First-principles data

When HfSnS2Te2 (P3m1) is calculated with LDA (VWN), the density of states within about 0.2 eV of the Fermi level is 0.531 states/eV per atom. When V3N2 (R-3c) is calculated with HSE06, the calculated band gap is 0.00 eV. When InTlSe2 (R3m) is calculated with PBEsol, the density is 7.665 g/cm³, the mean distance to the nearest neighbour is 2.902 Å, the lattice constant a is 3.939 Å, the lattice constant c is 23.08 Å and the mean distance from the Tl site to its 6 nearest neighbours is 3.139 Å. In the lab, InTlSe2 (tetragonal, I4/mcm) shows a density of 7.18 g/cm³ (single crystal, 293 K). We ran r2SCAN on IrSi2 (Cmce) and found that its volume is 14.7 Å³/atom. We ran r2SCAN on Mg3Hf2TiIr3Al3 (Imm2) ((001)-plane biaxial strain: +1.5%, cell clamped out of plane) and found that its lowest optical phonon at the zone centre (negative if imaginary) is 78.41 cm⁻¹, its mean electronic relative permittivity is 17.71 and its long-wavelength refractive index (mean over directions) is 4.208. We ran r2SCAN on aluminium orthovanadate (Cmcm) and found that its transverse speed of sound in a polycrystal is 4.542 km/s and its elastic Debye temperature is 679.3 K. We ran PBEsol on PtCu2In (I-4m2) and found that its phonon-limited resistivity at 300 K is 7.1 μΩ cm. We ran MACE-MPA-0 (machine-learned potential) on TaVSn (Imma) and found that its lowest optical phonon at the zone centre (negative if imaginary) is -54.61 cm⁻¹. We ran r2SCAN on BePbPAs (I2_12_12_1) and found that its volume is 22.1 Å³/atom. We ran PBEsol on ordered TiPtGe0.5Si0.5 (P-4m2) and found that its formation energy is -0.94 eV/atom. When SiO2 (C2221) (at 2 GPa) is calculated with non-SCC DFTB (tight binding), the volume is 12.6 Å³/atom. In the lab, SiO2 (C2221) at ambient pressure shows a volume of 15.08 Å³/atom (diffraction). We ran HSE06 on ordered ZnSiP1.5Sb0.5 (C2) and found that its calculated smallest direct gap is 1.582 eV.